DFT results

defect chalcopyrite zinc indium telluride; HSE06, corrected for spin-orbit coupling; calculated least direct gap 1.41 eV [experimental value: smallest direct gap 1.87 eV (reflectivity)]
SnTiNi$_{2}$ [Fm$\bar{3}$m, No. 225]; r2SCAN0; lattice constant a 6.023 Å [experimental value: a = 6.089 Å (diffraction)]